DFT results

* Ga1 In5 S8 (I-4, No. 82), at 8 GPa: r2SCAN (remark: without LO-TO splitting) maximum zone-center phonon frequency (no LO-TO splitting) 343 cm^-1
* Rh2As (Fm-3m): r2SCAN (remark: without LO-TO splitting) maximum zone-center phonon frequency (no LO-TO splitting) 243 cm^-1
* Ag1 K3 O2 Rb2 Te1 (Pmm2, No. 25), +3% biaxial strain in the (100) plane, other dimensions held: PBEsol (remark: without LO-TO splitting) maximum zone-center phonon frequency (no LO-TO splitting) 507 cm^-1
* Hg2 Mg1 S3 (Cc, No. 9): PET-OMat-S (machine-learned potential) (remark: without LO-TO splitting) maximum zone-center phonon frequency (no LO-TO splitting) 331 cm^-1
* Cr3Si-type Ti3Pt, +3% shear strain between [001] and [110]: HSE06 (remark: without LO-TO splitting) maximum zone-center phonon frequency (no LO-TO splitting) 310 cm^-1
* Al2BPAs2 (P3m1): r2SCAN (remark: without LO-TO splitting) maximum zone-center phonon frequency (no LO-TO splitting) 658 cm^-1
* TiRh3 (Pm-3m), -1.5% uniaxial strain along [111]: PBEsol (remark: without LO-TO splitting) maximum zone-center phonon frequency (no LO-TO splitting) 237 cm^-1
* Zr2HgN (Cmcm), on the lattice of Zr2ZnN: PET-OMat-S (machine-learned potential) (remark: without LO-TO splitting) maximum zone-center phonon frequency (no LO-TO splitting) 557 cm^-1
* Al2 Rh1 Ru1 (P4/mmm, No. 123): PET-OMAD-S (machine-learned potential) (remark: without LO-TO splitting) maximum zone-center phonon frequency (no LO-TO splitting) 346 cm^-1
* Ag2 Al3 Co1 (P4/mmm, No. 123): r2SCAN (remark: without LO-TO splitting) maximum zone-center phonon frequency (no LO-TO splitting) 377 cm^-1
* SnPtS2Se2 (P3m1): rVV10 (remark: without LO-TO splitting) maximum zone-center phonon frequency (no LO-TO splitting) 310 cm^-1
* γ-cuprous iodide: PBEsol+SOC (remark: without LO-TO splitting) maximum zone-center phonon frequency (no LO-TO splitting) 144 cm^-1 [experiment: highest zone-centre phonon 133.3 cm⁻¹ (zinc blende (gamma), single crystal, 10 K, first-order Raman scattering)]
* As2 K1 Mg2 Na1 (P4mm, No. 99): MACE-MPA-0 (machine-learned potential) (remark: without LO-TO splitting) maximum zone-center phonon frequency (no LO-TO splitting) 275 cm^-1
* Bi4 Cd1 Ga4 Te1 (R3m, No. 160), +3% biaxial strain in the (11-20) plane, other dimensions held: PET-OMat-S+D3(BJ) (machine-learned potential) (remark: without LO-TO splitting) maximum zone-center phonon frequency (no LO-TO splitting) 174 cm^-1
* BaCuAlSi2 (I-4m2): SG4 (remark: without LO-TO splitting) maximum zone-center phonon frequency (no LO-TO splitting) 366 cm^-1
* scandium orthotantalate (ScTaO4) (C2/m, No. 12): PBEsol (remark: without LO-TO splitting) maximum zone-center phonon frequency (no LO-TO splitting) 860 cm^-1
* zinc hexafluorostannate (ZnSnF6) (R-3, No. 148), -3% biaxial strain in the (0001) plane: r2SCAN (remark: without LO-TO splitting) maximum zone-center phonon frequency (no LO-TO splitting) 613 cm^-1
* Al2 Cd1 Se1 Te3 (P1, No. 1), on the lattice of ZnAl2SeTe3: MACE-MPA-0 (machine-learned potential) (remark: without LO-TO splitting) maximum zone-center phonon frequency (no LO-TO splitting) 344 cm^-1
* Ag1 Ga1 Mn2 Se4 (I-42m, No. 121), on the lattice of AgCd2GaSe4: r2SCAN (remark: without LO-TO splitting) maximum zone-center phonon frequency (no LO-TO splitting) 219 cm^-1
* Mg3BN3 (P4/mmm), +1% uniaxial strain along [001]: r2SCAN (remark: without LO-TO splitting) maximum zone-center phonon frequency (no LO-TO splitting) 1768 cm^-1
* Cd1 Cu2 Se4 Si1 (I-42m, No. 121): LC-ωPBE (remark: without LO-TO splitting) maximum zone-center phonon frequency (no LO-TO splitting) 461 cm^-1
* As1 Cl1 Se1 (P3m1, No. 156), -1.5% biaxial strain in the (0001) plane: PET-MAD-S 1.6+D3(BJ) (machine-learned potential) (remark: without LO-TO splitting) maximum zone-center phonon frequency (no LO-TO splitting) 286 cm^-1
* InGa5B2P8 (R3m): PBEsol (remark: without LO-TO splitting) maximum zone-center phonon frequency (no LO-TO splitting) 710 cm^-1
* Cd2 Mg1 S8 Zn5 (P3m1, No. 156): r2SCAN (remark: without LO-TO splitting) maximum zone-center phonon frequency (no LO-TO splitting) 400 cm^-1
* Al1 Cu1 Ti1 (P6_3/mmc, No. 194): LDA (remark: without LO-TO splitting) maximum zone-center phonon frequency (no LO-TO splitting) 375 cm^-1
* InAl5P6 (R3): GFN1-xTB (tight binding) (remark: without LO-TO splitting) maximum zone-center phonon frequency (no LO-TO splitting) 385 cm^-1
* Ag1 Au5 (Cmmm, No. 65), -1% uniaxial strain along [010]: EAM (force field) (remark: without LO-TO splitting) maximum zone-center phonon frequency (no LO-TO splitting) 143 cm^-1
* Sb2Se3 (P-3m1): rev-vdW-DF2 (remark: without LO-TO splitting) maximum zone-center phonon frequency (no LO-TO splitting) 202 cm^-1 [experiment: Sb2Se3 (orthorhombic Pbnm, Pnma): highest zone-centre phonon 213.3 cm⁻¹ (single crystal, Raman spectroscopy)]
* Sn2PtS4Se2 (C2/m): r2SCAN+D3(BJ) (remark: without LO-TO splitting) maximum zone-center phonon frequency (no LO-TO splitting) 326 cm^-1
* Bi2 Ca2 O7 (C2/m, No. 12), on the lattice of Ca2V2O7: r2SCAN+D3(BJ) (remark: without LO-TO splitting) maximum zone-center phonon frequency (no LO-TO splitting) 767 cm^-1
* Co2 Mg1 Ta1 (P4/mmm, No. 123): r2SCAN (remark: without LO-TO splitting) maximum zone-center phonon frequency (no LO-TO splitting) 298 cm^-1
* Ag1 Sr2 (Pnnm, No. 58): PET-OMat-S (machine-learned potential) (remark: without LO-TO splitting) maximum zone-center phonon frequency (no LO-TO splitting) 125 cm^-1